DFT results

Formula; Space group; Case; experiment; Functional; Remark; Result
chalcopyrite CuGaS2; I-42d; -0.75% biaxial strain in the (001) plane; -; PET-MAD-S 1.6 (machine-learned potential); -; minimum optical phonon frequency ω_min at the Γ point (imaginary modes negative) 73.41 cm⁻¹
HgZn5S3Se3; P3m1; -; -; DD-RSH-CAM; -; theoretical minimum direct band gap 2.295 eV
GaNbRu3Ti; Amm2, no. 38; +3% uniaxial strain along [001]; -; r2SCAN+D3(BJ)-ATM; -; "D(E) averaged from about 0.2 eV below to about 0.2 eV above EF 0.172 states/eV per atom; strain-induced change in total energy 11.05 meV per atom; longitudinal stress in uniaxial tension (+) or compression (−) 8.109 GPa"
Ti2VC2; R-3m; -; -; DFT-PBEsol; -; incompressibility 178 GPa
zinc blende Si0.5Ge0.5; -; +3% shear strain between [001] and [110]; Si0.5Ge0.5 (alloy, amorphous): optical gap = 1.43 eV (film, hydrogenated a-Si,Ge:H, about 50 at.% Ge, magnetron sputtered, Tauc plot); HSE03; -; theoretical bandgap 0.8 eV
ScAlN2; P3m1; -1.6% biaxial strain in the (0001) plane; -; WC; -; theoretical bandgap 2.9 eV
Al2BiNaO6; R3, no. 146; -; -; DFT-PBEsol; -; "stiffness matrix element C33 229.3 GPa; stiffness matrix element C44 72.30 GPa; VRH Poisson's ratio 0.267; speed of sound (longitudinal, polycrystalline) 6.489 km/s; S-wave velocity of the polycrystalline material 3.661 km/s; Debye temperature from elastic constants 554.1 K"
BeO2Rb2; I4/mmm, no. 139; -; -; SCAN; -; volume per atom 21 Å³ per atom
CGe2Sn3; I-4m2, no. 119; +2% uniaxial strain along [001], other dimensions held; -; revTPSS; -; D(E) averaged from about 0.2 eV below to about 0.2 eV above EF 0.168 states/eV per atom
InLiSSe; I2_12_12_1, no. 24; -; -; DFT-HSE06; -; effective mass of electrons 0.27 mₑ
rhombohedral graphite (C); R-3m; at 2 GPa; C (R-3m) at ambient pressure: volume = 8.74 Å³/atom (diffraction); optB88-vdW; -; volume per atom 8 Å³ per atom
IrO5W; I4mm, no. 107; -; -; DFT-PBEsol; doubtful; volume per atom 17 Å³ per atom
ordered LaYP0.5Sb0.5Bi; P2/m, no. 10; -1.2% biaxial strain in the (100) plane; -; DFT-PBEsol; -; volume per atom 30 Å³ per atom
Ga2AlBAs4; P-42m; -; -; DFT-r2SCAN; -; effective mass of electrons 0.22 mₑ
AuK2P; Cmcm, no. 63; -; -; DFT (LDA); -; "arithmetic mean of the Voigt and Reuss shear moduli 13.63 GPa; polycrystalline Young's modulus (Hill) 35.57 GPa; VRH Poisson's ratio 0.305; speed of sound (longitudinal, polycrystalline) 3.135 km/s; S-wave velocity of the polycrystalline material 1.662 km/s"
CaPd7; Fm-3m, no. 225; -; -; SG4; -; "D(E) averaged from about 0.2 eV below to about 0.2 eV above EF 1.369 states/eV per atom; arithmetic mean of the Voigt and Reuss shear moduli 51.36 GPa; polycrystalline Young's modulus (Hill) 139.1 GPa; stiffness matrix element C11 197.9 GPa; stiffness matrix element C12 139.7 GPa; stiffness matrix element C44 75.13 GPa"
Ba2MnO6Te; Fm-3m, no. 225; -; -; PET-OMat-S (machine-learned potential); not the ground state; minimum optical phonon frequency ω_min at the Γ point (imaginary modes negative) 97.57 cm⁻¹
ordered AgGa0.5Al0.5Se2; I-4, no. 82; -; -; DFT-HSE06; -; theoretical bandgap 1.9 eV
Be2N3SbSi2; C2, no. 5; -; -; DFT-r2SCAN; -; volume per atom 14 Å³ per atom
Nb2TaW3; P4/mmm, no. 123; -; -; TPSS; -; formation energy from the elements -0.1 eV/atom
ordered Cd0.8Hg0.2S; I-4, no. 82; -; -; PET-OMAD-S (machine-learned potential); -; volume per atom 25 Å³ per atom
AlGaNP; Pmc2_1, no. 26; at 9 GPa; -; PET-MAD-S 1.6 (machine-learned potential); -; volume per atom 14 Å³ per atom
B19 TiAu; Pmma; -; -; r2SCAN+rVV10; -; magnetic moment per atom 0.6 Bohr magnetons per atom
Sc4Zr2In2ON; I4/mmm; -; -; r2SCAN+rVV10; -; formation energy from the elements -1.4 eV/atom
GeHgSeTe; P-6m2, no. 187; -; -; optB88-vdW; without LO-TO splitting; highest phonon wavenumber at q = 0 (without LO–TO splitting) 156 cm⁻¹
C2N2NiS2; C2/m, no. 12; -; -; AM05+U+SOC; -; magnetic moment per atom 0.3 Bohr magnetons per atom
CuMn2Pt3; P4/mmm, no. 123; -; -; BEEF-vdW; -; magnetic moment per atom 0.0 Bohr magnetons per atom
ordered Sn0.25Si0.375Ge0.375; Pm, no. 6; -; -; DFT-r2SCAN; without LO-TO splitting; highest phonon wavenumber at q = 0 (without LO–TO splitting) 395 cm⁻¹
AlB2LuO6; R-3, no. 148; -; -; DFT-PBEsol; -; "stiffness matrix element C33 231.4 GPa; stiffness matrix element C44 81.57 GPa; VRH Poisson's ratio 0.284; speed of sound (longitudinal, polycrystalline) 7.393 km/s; S-wave velocity of the polycrystalline material 4.057 km/s; Debye temperature from elastic constants 636.6 K"
Pb4Pd3Pt; Pm, no. 6; on the lattice of Pd3PtSn4; -; DFT-PBEsol; without LO-TO splitting; highest phonon wavenumber at q = 0 (without LO–TO splitting) 184 cm⁻¹
CdPd2V; P4/mmm, no. 123; -; -; DFT-HSE06; -; volume per atom 15 Å³ per atom
BiBrCa3Cl2; P4/mmm, no. 123; -; -; rVV10; -; Debye temperature from elastic constants 248.6 K